r2SCAN+D3(BJ) run on monoclinic SrAl₂O₄ finished: volume = 13.5 Å³ per atom [experiment: volume 13.71 Å³/atom (diffraction)]
mBEEF run on MoN₂ in P6₃/mmc, at a pressure of 20 GPa finished: volume = 8.9 Å³ per atom
r2SCAN+D3(BJ)-ATM run on Ca₂ScTaO₆ in P4/mmm finished: volume = 12.8 Å³ per atom
hybrid DFT (HSE06) run on monoclinic Ga₂O₃, (010)-plane biaxial strain: -1.5% finished: volume = 10.3 Å³ per atom [experiment: unstrained Ga2O3 (C2/m): volume 10.44 Å³/atom (273 K, diffraction)]